Task: estimate the LDA result for a two-dimensional crystal of iron selenide (-1% uniaxial strain along a shortest lattice vector) (remark: doubtful).
Answer: computed bandgap energy 0.0 eV

Task: estimate the EAM (force field) result for tetragonal Fe6CuNi intermetallic [No. 123].
Answer: VRH shear modulus G 64.68 GPa, Hill-averaged Young's modulus 170.7 GPa, elastic stiffness coefficient c11 277.4 GPa, elastic stiffness coefficient c12 62.30 GPa, elastic stiffness coefficient c13 136.9 GPa and elastic stiffness coefficient c33 192.9 GPa

Q: What does PBEsol give for fergusonite lanthanum niobate [No. 15] (+1% biaxial strain in the (010) plane, other dimensions held)?
A: The elastic strain energy is 2.651 meV atom⁻¹ and the avg. in-plane stress (+ = tension) is 3.209 GPa.

In experiments on CsPbI3 (Pnma), the formation enthalpy is -538.9 kJ/mol, or -1.117 eV/atom (solution calorimetry in DMSO).
Task: estimate the PET-MAD-S 1.6 (machine-learned potential) result for δ-cesium lead iodide.
Answer: E_form -1.4 eV per atom